Computed values

Task: estimate the LDA result for BiSe in P63mc.
Answer: calculated energy band gap 0.00 eV

Task: estimate the PBE0@PBE result for a two-dimensional structure of Ga2SeS.
Answer: calculated energy band gap 3.53 eV

When ZnSe0.5Te0.5 (alloy, F-43m) at ambient pressure is measured, the band gap is 2.12 eV.
Q: What does PBEsol give for Zn2SeTe in R3m, #160 (external pressure of 3 GPa)?
A: The calculated energy band gap is 0.60 eV.

In experiments on Cd0.25Zn0.75S (alloy, P63mc), the band gap is 3.2 eV (film, optical absorption).
Task: estimate the r2SCAN+D3(BJ) result for CdZn3S4 in P-43m, #215 (with the lattice vectors of CdZn3Se4).
Answer: calculated energy band gap 1.81 eV